Calculated properties

## Ti2N2IBr (Pmmn)
rev-vdW-DF2 results
formation energy from the elements: -1.37 eV per atom

## Ba2SiS4 (barium thiosilicate) (#11)
r2SCANh results
formation energy from the elements: -1.93 eV per atom

## CsBiSiS4 (#14)
r2SCAN+rVV10 results
formation energy from the elements: -0.97 eV per atom

## Sr2Pb (#62)
r2SCAN+rVV10 results
formation energy from the elements: -0.72 eV per atom

## NiCrS2 (R3m)
r2SCAN+rVV10 results
formation energy from the elements: -0.73 eV per atom

## DyGaO3 (dysprosium orthogallate) (#62)
HSE06 results
formation energy from the elements: -2.85 eV per atom

## Fr4Sn2S5 (Cm)
r2SCAN results
formation energy from the elements: -1.08 eV per atom

## Ac2CoMnO6 (#225)
r2SCAN+U results
formation energy from the elements: -2.85 eV per atom

## HfPdGa (P-62m)
r2SCAN results
formation energy from the elements: -0.74 eV per atom

## Ce2AsO2 (#164)
r2SCAN results
formation energy from the elements: -2.97 eV per atom

## Y2Co15Ni2 (#166)
r2SCAN results
formation energy from the elements: -0.08 eV per atom

## K2TlCl3 (#71)
r2SCAN+rVV10 results
formation energy from the elements: -1.92 eV per atom

## MnCO3 (manganese carbonate) (#13)
r2SCAN+U results
formation energy from the elements: -1.82 eV per atom
experimental value: MnCO3 (rhodochrosite, R-3c): formation enthalpy -894.1 kJ/mol, or -1.853 eV/atom (298.15 K)

## Mn2CdP2 (#164)
r2SCAN results
formation energy from the elements: -0.37 eV per atom

## Tl3NbO4 (#160)
r2SCAN+rVV10 results
formation energy from the elements: -1.65 eV per atom

## LaZn4 (Cmcm)
r2SCAN results
formation energy from the elements: -0.37 eV per atom
experimental value: formation enthalpy -162 kJ/mol (powder, 298 K, solution calorimetry in liquid tin)

## RbSbCl6 (rubidium hexachloroantimonate(V)) (#15)
PBE results
formation energy from the elements: -1.11 eV per atom

## La2Hf2Ta2N5 (#160)
r2SCAN results
formation energy from the elements: -1.51 eV per atom

## CsTl4F5 (Cmcm)
r2SCAN results
formation energy from the elements: -2.03 eV per atom

## LaGdCo2O6 (#31)
r2SCAN results
formation energy from the elements: -2.54 eV per atom

## LuSc3O6 (#15)
PBE results
formation energy from the elements: -3.46 eV per atom

## Ba2SrMoO6 (#14)
r2SCANh results
formation energy from the elements: -2.85 eV per atom

## Li2NiPdF6 (I4/mmm)
r2SCAN+U results
formation energy from the elements: -2.20 eV per atom

## NiCoF5 (#9)
r2SCAN+U results
formation energy from the elements: -2.15 eV per atom

## BaCrO3 (#140)
r2SCAN results
formation energy from the elements: -2.58 eV per atom

## PbPdO2 (Imma)
r2SCAN+rVV10 results
formation energy from the elements: -0.97 eV per atom

## LiZnMn2S4 (#7)
r2SCAN results
formation energy from the elements: -1.03 eV per atom

## CsTaSe3 (#36)
r2SCAN+rVV10 results
formation energy from the elements: -1.18 eV per atom

## NaC4N3 (Pmmn)
r2SCAN results
formation energy from the elements: 0.14 eV per atom

## LiSi2BO6 (#5)
PBE results
formation energy from the elements: -2.59 eV per atom

## Pb3ScAl3O6(PO4)2 (#150)
r2SCAN+rVV10 results
formation energy from the elements: -2.63 eV per atom

## Sr3Bi2Co2O9 (#5)
r2SCAN+U results
formation energy from the elements: -1.96 eV per atom